First-principles data

| Compound | Space group | experiment | Functional | Result |
|---|---|---|---|---|
| ZnSr2H6 | Fm-3m | - | r2SCANh | E_form -0.4 eV atom⁻¹ |
| IrGe | P6_3/mmc | IrGe (Pnma): formation enthalpy -66.2 kJ/mol (by direct synthesis calorimetry) | r2SCAN | E_form -0.3 eV atom⁻¹ |
| Ca2SrLi2 | I4/mmm | - | r2SCAN | volume per atom 37 Å³/atom |
| VScSi | P-62m | - | r2SCAN | calculated band-gap energy 0.0 eV |